Calculated properties

Task: estimate the r²SCAN+rVV10 result for iron(II) sulfide (I-4m2).
Answer: magnetic moment per atom 0.00 μB per atom

Task: estimate the r²SCAN+U+rVV10 result for FeBr₂F (Immm).
Answer: calculated density 4.38 g cm⁻³ and energy above the convex hull of competing phases 13 meV atom⁻¹

Task: estimate the r²SCAN+D4 result for WTeO₆ (R-3).
Answer: calculated density 7.06 g cm⁻³ and energy above the convex hull of competing phases 21 meV atom⁻¹

Q: What does r²SCAN+U give for CeAlF₆ (R-3)?
A: The calculated density is 3.98 g cm⁻³ and the energy above the convex hull of competing phases is 64 meV atom⁻¹.

Q: What does r²SCAN+rVV10 give for Li₂LaAs₂ (P4/nmm)?
A: The ΔH_f is -1.13 eV per atom.

Q: What does the Bethe-Salpeter equation (on r²SCAN's bands, from HSE06's gap) give for AlOCl (P42/nmc) (gap: HSE06)?
A: The excitation energy of the lowest bright exciton (using the HSE06 band gap) is 6.06 eV.

Task: estimate the r²SCAN+D4 result for Ge₂P₂S₆ (P2₁/c).
Answer: calculated bandgap energy 2.15 eV

Task: estimate the DFT (r2SCAN) result for CaNi₃Mn₄O₁₂ (R3).
Answer: volume per atom 9.8 Å³/atom

Q: What does r²SCAN+rVV10 give for Dy₃TiBi₅ (P6₃/mcm)?
A: The ΔH_f is -0.76 eV per atom.

Task: estimate the r²SCAN+rVV10 result for Th(PO₄)I (Pca2₁).
Answer: calculated density 5.41 g cm⁻³, energy above the convex hull of competing phases 9 meV atom⁻¹ and cohesive energy E_c 6.15 eV per atom

Task: estimate the DFT (r2SCAN) result for LaFeSi2 (Cmcm).
Answer: largest atom-resolved magnetic moment 2.28 μB, magnetization 0.00 T, magnitude of the spin polarisation of the Fermi-level density of states 0.0 % and ferromagnetic stabilization energy relative to the lowest competing magnetic order -22 meV per magnetic atom

Q: What does DFT (r2SCAN) give for Mg₄ReN₅ (I-4)?
A: The volume per atom is 13.0 Å³/atom.

Experiment gives CdSO4 (Pmn21) a volume of 12.12 Å³/atom (diffraction).
Q: What does DFT (r2SCAN) give for α-CdSO4 (Pmn21)?
A: The volume per atom is 12.2 Å³/atom.

Q: What does DFT-PBE give for Sc2WB6 (P63/mmc)?
A: The magnetic moment per atom is 0.00 μB per atom.

Q: What does HSE06 with spin-orbit coupling give for La₃AcN₂Te₃ (Cm)?
A: The E_g,dir − E_g (HSE06+SOC) is 0.41 eV and the HSE06 energy gap without minus with spin-orbit interaction is 0.17 eV.

Task: estimate the DFT (r2SCAN) result for Mn₂Fe₃Al₃ (I4/mmm) (remark: the magnetic order is undecided).
Answer: largest atom-resolved magnetic moment 2.83 μB, magnetization 1.43 T, magnitude of the spin polarisation of the Fermi-level density of states 31 % and ferromagnetic stabilization energy relative to the lowest competing magnetic order 3 meV per magnetic atom

Q: What does r²SCAN+U give for CeGdSc₂O₆ (Pmc2₁)?
A: The calculated bandgap energy is 1.69 eV.

Task: estimate the DFT-PBE result for Li₂RhF₇ (Cccm).
Answer: volume per atom 14.2 Å³/atom

Task: estimate the DFT (r2SCAN) result for Ti₃BC (R-3m).
Answer: ΔH_f -0.75 eV per atom

Task: estimate the DFT (r2SCAN) result for Sr₄Fe₄O₁₁ (P4/mmm).
Answer: calculated density 5.50 g cm⁻³, energy above the convex hull of competing phases 25 meV atom⁻¹, cohesive energy E_c 5.33 eV per atom and D(E_F) 0.11 per eV per atom

Q: What does DFT-PBEsol give for NaC₆ (P6₃/mmc) (compare: mixture)?
A: The PBEsol band gap is 0.00 eV.

Task: estimate the vdW-DF3-opt2 result for CaI2 (P-3m1).
Answer: exfoliation energy per unit area 12.2 meV/Å², IP of the freestanding monolayer 6.79 eV, total magnetic moment per area of an isolated single layer 0 μB per nm², calculated smallest direct bandgap minus fundamental bandgap of an isolated layer 0.64 eV and calculated band gap increase from bulk to freestanding monolayer 0.42 eV

Experiment gives BaS (Fm-3m) a density of 4200 kg/m³ (298 K) and a cohesive energy of 226 kcal/mol, or 4.9 eV per atom (298 K).
Q: What does DFT (r2SCAN) give for rock salt barium sulfide (Fm-3m)?
A: The calculated density is 4.24 g cm⁻³ and the cohesive energy E_c is 4.92 eV per atom.

Q: What does r²SCAN+U give for CsMn2F6 (Imma)?
A: The largest atom-resolved magnetic moment is 4.08 μB and the magnetization is 0.70 T.